Simulation summary

| Formula | Symmetry | System | Theory | Remark | Result | experiment |
|---|---|---|---|---|---|---|
| rhombohedral KNbO3 | R3m | - | DFT (r2SCAN) | - | lattice parameter along the a axis 5.681 Å; cell length c 6.985 Å | - |
| AsBIn2P2 | I-4m2 | - | LAK | - | average DOS within approximately ±0.4 eV of the Fermi level 0.029 states/eV per atom | - |
| ScIn3 | - | (111) film, about 13 Å thick, with Al for the outermost In | DFT-PBE | - | calculated energy gap 0.00 eV | - |
| vanadium dioxide(R) | - | (100) surface, 4.6 Å film | DFT (LDA) | doubtful | calculated energy gap 0.00 eV | bulk VO2 (monoclinic M1, P21/c): band gap = 0.6 eV |
| Al4GaInN6 | R3 | - | DFT (LDA) | doubtful: it includes the strain energy of another functional's geometry | E_f -1.45 eV/atom | - |
| TiCrP | P-62m | (10-10) surface, 22.0 Å film | DFT-PBEsol | doubtful | ⟨dNN⟩ 2.374 Å; slab thickness d between the centres of the outermost atoms 20.62 Å; minimum nearest-neighbour distance 2.253 Å | - |
| AsPRu | Pmn21 | - | DFT-PBEsol | - | E_f -0.55 eV/atom | - |
| Mo2S3Se | P3m1 | - | HSE06@PBE | doubtful: the step to a band edge, which was taken from another method's bands, may not hold here | calculated largest spacing between adjacent energy levels near the Fermi level 1.204 eV; calculated HOMO-LUMO gap 1.204 eV | Mo2S3Se (alloy, P63/mmc): optical gap = 1.79 eV (1 layer, photoluminescence) |
| corundum-type In2O3 | R-3c | - | r²SCAN+D3(BJ) | doubtful: it includes the strain energy of another functional's geometry | E_f -1.85 eV/atom | formation enthalpy = -925.92 kJ/mol (α, 298 K) |
| Al2PSb | R3m | - | r²SCAN+D3(BJ) | - | calculated energy gap 0.81 eV | - |
| Pb4S2SnTe3 | R-3m | (11-20) surface, 8.8 Å film | HSE03 | - | calculated min. direct gap 1.537 eV | - |
| Y2TaNbO8 | C2 | P substituting for O (site 4 of 4), 1 in 16 | r²SCAN+rVV10 | doubtful: it includes the strain energy of another functional's geometry | energy of substitution 7.78 eV | - |
| SrRuO3 | Pnma | (100) surface, 8.2 Å film | DFT-PBEsol | - | average DOS within approximately ±0.2 eV of the Fermi level 0.868 states/eV per atom | - |
| In3Al2P4Sb | Cm | - | PET-OMat-S+D3(BJ) (machine-learned potential) | - | incompressibility 65 GPa | - |
| Cl2Cs3I2K | I4/mmm | - | PET-OMAD-S (machine-learned potential) | - | average volume per atom 46.9 Å^3/atom | - |
| Be5O6Zn | Cm | neutral missing beryllium atom (site 5 of 5), 36-atom cell | DFT (r2SCAN) | - | net spin magnetisation per cell 2 μB; highest spin magnetic moment among all atomic sites 0.329 μB | - |
| As3GaIn2 | Imm2 | (100) surface, 8.4 Å film | PBE+D3 | - | E_vac − E_VBM 4.88 eV | - |
| AlGaIn2Se2Te2 | C2 | - | DFT-PBEsol | - | average bond length from In to its 4 closest atoms 3.013 Å; average bond length from Al to its 4 closest atoms 3.004 Å | - |
| Ag4CsI6Rb | Amm2 | - | DFT-PBEsol | - | mean clamped-ion dielectric constant 4.330; n_avg (long-wavelength limit, mean over directions) 2.081 | - |
| hexagonal diamond silicon | P63/mmc | neutral vacancy, 36-atom cell, from the pure elements | GFN1-xTB (tight binding) | - | formation enthalpy 2.71 eV | Si (Fd-3m): vacancy formation energy = 4 eV (high-purity bulk, annealed in hydrogen) |
| CoFe2Ni | P4/mmm | (110) surface, 4.0 Å film | DFT (LDA) | - | ⟨dNN⟩ 2.319 Å; slab thickness d between the centres of the outermost atoms 2.171 Å; minimum nearest-neighbour distance 2.308 Å | - |
| Zr2PtZn | P4mm | - | SevenNet-l3i5 (machine-learned potential) | - | Voigt–Reuss–Hill shear modulus 32.19 GPa; Hill Young's modulus EH 89.30 GPa; C11 160.1 GPa; C12 117.7 GPa; C13 121.6 GPa; C33 147.4 GPa | - |
| 3R-MoSSe | R3m | sheet, 3 layers | SevenNet-0+D3(BJ) (machine-learned potential) | - | cleaving energy 0.50 J/m2 | - |
| NiPdSi2 | Pmc21 | - | DFT-PBE | - | lattice parameter along the a axis 3.396 Å; lattice constant b 5.931 Å; cell length c 5.411 Å; density ρ 6.744 g/cm^3; ⟨dNN⟩ 2.349 Å; minimum nearest-neighbour distance 2.326 Å | - |
| MoS2Se2V | P3m1 | sulfur-site phosphorus (next to 3 Mo), 1 in 8 | PBE+D3(BJ) | - | average DOS within approximately ±0.4 eV of the Fermi level 0.393 states/eV per atom; spin polarisation of the electronic states near the Fermi level -20.16 %; net spin magnetisation per cell 3.183 μB; highest spin magnetic moment among all atomic sites 0.733 μB | - |
| SSeW | P-6m2 | tungsten-site antimony (next to 6 Se), 1 in 12 | DFT-PBEsol | doubtful: it includes the strain energy of another functional's geometry | energy of substitution 4.99 eV | - |
| Si4C3Ge | Cm | - | DFT-PBEsol | - | average DOS within approximately ±0.2 eV of the Fermi level 0.139 states/eV per atom | - |
| Pt3S4Se4Sn | P2/m | sulfur-site chlorine (site 2 of 2), 12.5% Cl | rVV10 | - | lattice parameter along the a axis 6.549 Å; lattice constant b 3.736 Å; cell length c 10.80 Å; mean dopant–neighbour distance over the 3 closest atoms 2.659 Å; change in average atomic volume 1.366 % | - |
| AlIn2P2Sb | I4mm | (100) surface, 3.7 Å film | SevenNet-0 (machine-learned potential) | - | surface energy per unit area 0.27 J/m2 | - |
| AlAs8Ga6In | Pm | - | MACE-MPA-0 (machine-learned potential) | - | incompressibility 62 GPa | - |
| AgC2Na3O6 | P-6m2 | - | DFT-PBE | - | average volume per atom 13.0 Å^3/atom | - |
| NbO4Ti | Cmmm | (010) surface, 13.6 Å film | DFT-PBE | - | ⟨dNN⟩ 1.962 Å; slab thickness d between the centres of the outermost atoms 12.96 Å; minimum nearest-neighbour distance 1.829 Å | - |